Simulation summary

cesium yttrium tin oxide (CsYSn2O6) in I-42m by PBEsol -> electron effective mass m* 0.28 m_0
rock-salt AgBr in Fm-3m by PET-OMAD-S (machine-learned potential) (remark: without LO-TO splitting) -> maximum zone-center phonon frequency (no LO-TO splitting) 89 cm⁻¹ [expt.: highest zone-centre phonon = 85 cm⁻¹ (25 K, far-infrared reflection)]
PtCdPb intermetallic in Imma by PBE -> density of states within about 0.2 eV of the Fermi energy 0.376 states/eV per atom
NbP in I41md, -3% uniaxial strain along [110], other dimensions held by PET-OMAD-S (machine-learned potential) -> lowest q = 0 optical phonon frequency ν_opt (minus sign if imaginary) 175.7 cm⁻¹
tantalum niobium nitride (TaNbN2) in Pmm2 by PBE -> atomic volume 11 Å3/atom
AlN in Fm-3m, -3% biaxial strain in the (110) plane by PBE -> atomic volume 8 Å3/atom [expt.: unstrained AlN (P63mc): volume = 10.43 Å³/atom (diffraction)]
calcium cobalt oxide (CaCo2O4) in Fd-3m by LDA (remark: doubtful: it includes the strain energy of another functional's geometry) -> E − E(Pnma) 105.9 meV atom⁻¹
Mo2SSe3 in P-3m1, P-3m1 order with 5% unlike pairs by GFN1-xTB (tight binding) (remark: doubtful: it relaxed to a cell whose proportions differ from the given one's by over 8%) -> relative energy E_rel (reference: P3m1 ordering) 5.513 meV atom⁻¹
La2PtSi6 in Amm2, -1.6% biaxial strain in the (001) plane by PBEsol -> distance from lanthanum to the furthest atom in its first coordination sphere 3.372 Å, out-of-plane strain ε⊥ for the (001) orientation 1.012 %
SrCaFe2O4 in I4/mmm by PBE -> cell length a 5.504 Å, unit-cell parameter c 6.759 Å, mass density 4.921 g/cm3, average distance from each atom to its closest neighbor 2.104 Å
Pt3Ni3GeSi2 in Pm by LDA -> density of states within about 0.2 eV of the Fermi energy 0.248 states/eV per atom
indium titanium fluoride (InTiF4) in P-43m by MACE-MPA-0 (machine-learned potential) -> lowest q = 0 optical phonon frequency ν_opt (minus sign if imaginary) -54.14 cm⁻¹
PbMgSeTe in P3m1, at 1.5 GPa by PBEsol -> atomic volume 33 Å3/atom
Hf3Sn2Se6Te4 in P3m1 by vdW-DF -> density of states within about 0.4 eV of the Fermi energy 0.281 states/eV per atom
Ni3Fe intermetallic in Pmmn, +3% biaxial strain in the (001) plane by PBE -> density of states within about 0.2 eV of the Fermi energy 0.984 states/eV per atom, spin polarization near EF -66.76 %, maximum site-projected spin moment 2.857 Bohr magnetons, strain-induced change in total energy 19.43 meV atom⁻¹, ⟨σ∥⟩ (tension positive) 8.989 GPa [expt.: unstrained Ni3Fe (Pm-3m): ordered moment = 3 μB (for Fe, ordered alloy, approximate value, neutron scattering)]
NbZr2CN2 in Immm by PET-OMat-S (machine-learned potential) -> bulk modulus B0 249 GPa
zirconium titanium carbide (Zr3TiC4) in Pm-3m by PET-OMat-S (machine-learned potential) -> atomic volume 12 Å3/atom
In4S3Se3 in P2/m, -3% biaxial strain in the (001) plane by r2SCAN+D3(BJ) -> cell length a 6.506 Å, unit-cell parameter b 3.761 Å, unit-cell parameter c 9.557 Å, mass density 5.629 g/cm3, average distance from each atom to its closest neighbor 2.586 Å, shortest In–neighbor distance in the first coordination shell 2.498 Å
indium aluminum nitride (In7AlN8) in Pm, +1% biaxial strain in the (001) plane by r2SCAN -> strain-induced change in total energy 2.263 meV atom⁻¹, ⟨σ∥⟩ (tension positive) 2.639 GPa
silver indium tin antimonide (Ag3In3SnSb) in Pmm2, -1.2% uniaxial strain along [010] by PBEsol -> cell length a 4.387 Å, unit-cell parameter b 5.897 Å, unit-cell parameter c 7.092 Å, mass density 8.222 g/cm3, average distance from each atom to its closest neighbor 2.887 Å, shortest Ag–neighbor distance in the first coordination shell 2.821 Å
cesium silver bismuth antimonide (Cs2AgBiSb2) in P-4m2 by PET-MAD-S 1.6 (machine-learned potential) -> lowest q = 0 optical phonon frequency ν_opt (minus sign if imaginary) 45.44 cm⁻¹
tantalum niobium nitride (Ta2NbN3) in Cm, -2.4% biaxial strain in the (001) plane, other dimensions held by PBE -> density of states within about 0.2 eV of the Fermi energy 0.053 states/eV per atom, strain-induced change in total energy 34.46 meV atom⁻¹, ⟨σ∥⟩ (tension positive) -22.03 GPa
tin bismuth indium telluride (SnBiInTe4), sheet, +1.5% biaxial strain in its plane by PBEsol -> directionally averaged hole effective mass (harmonic mean) 0.216 m_0, strain-induced change in total energy 2.841 meV atom⁻¹, average in-plane stress (tensile positive) 1.316 N/m
LuAgSn intermetallic in P-62m, on the lattice of ScAgSn by PBEsol -> density of states within about 0.2 eV of the Fermi energy 0.146 states/eV per atom